First-principles data

1. MgZnPb4Sn2Se4S4 (Pm), at 4 GPa: GGA-PBEsol lattice parameter a 7.016 angstrom, lattice constant b 3.974 angstrom, unit-cell edge length c 13.33 angstrom, volumetric mass density 7.280 g/cm³, mean nearest-neighbor separation 2.705 angstrom, shortest Se–neighbor distance in the first coordination shell 2.722 angstrom
2. NbPd2 (Immm), [100] axis strained uniaxially by +2%: r²SCAN lattice parameter a 2.888 angstrom, lattice constant b 3.868 angstrom, unit-cell edge length c 8.421 angstrom, volumetric mass density 10.79 g/cm³, mean nearest-neighbor separation 2.789 angstrom, shortest Pd–neighbor distance in the first coordination shell 2.789 angstrom
3. Pd2CoSn4 (C2/m), -3% biaxial strain in the (001) plane: r²SCAN lattice parameter a 12.78 angstrom, lattice constant b 3.570 angstrom, unit-cell edge length c 6.753 angstrom, volumetric mass density 9.036 g/cm³, mean nearest-neighbor separation 2.586 angstrom, shortest Pd–neighbor distance in the first coordination shell 2.642 angstrom
4. ordered In0.5Ga0.5P (R3m), ordering with R3m symmetry, 25% of pairs unlike: r²SCAN lattice parameter a 4.012 angstrom, unit-cell edge length c 79.00 angstrom, volumetric mass density 4.460 g/cm³, mean nearest-neighbor separation 2.422 angstrom
5. C4H7BrINS2 (Cc), -1.5% uniaxial strain along [100]: HSE06+D3 lattice parameter a 15.50 angstrom, lattice constant b 5.853 angstrom, unit-cell edge length c 12.35 angstrom, volumetric mass density 2.424 g/cm³, mean nearest-neighbor separation 1.390 angstrom, shortest S–neighbor distance in the first coordination shell 1.692 angstrom [experiment: C4H7BrINS2 (Cc): a = 15.687, b = 5.807, c = 12.675 Å (293 K, X-ray diffraction, on the paper's own axes)]
6. GaScO3 (R3m): r²SCAN lattice parameter a 3.306 angstrom, unit-cell edge length c 18.46 angstrom, volumetric mass density 4.638 g/cm³, mean nearest-neighbor separation 2.030 angstrom
7. Ba3SrZn3F14 (P31m): r²SCAN lattice parameter a 7.018 angstrom, unit-cell edge length c 7.318 angstrom, volumetric mass density 5.116 g/cm³, mean nearest-neighbor separation 2.163 angstrom
8. AlGa3Te3Se (Cm): HSE06+D3 lattice parameter a 6.917 angstrom, lattice constant b 3.993 angstrom, unit-cell edge length c 17.09 angstrom, volumetric mass density 4.910 g/cm³, mean nearest-neighbor separation 2.538 angstrom, lattice angle β of the conventional cell 90.00 deg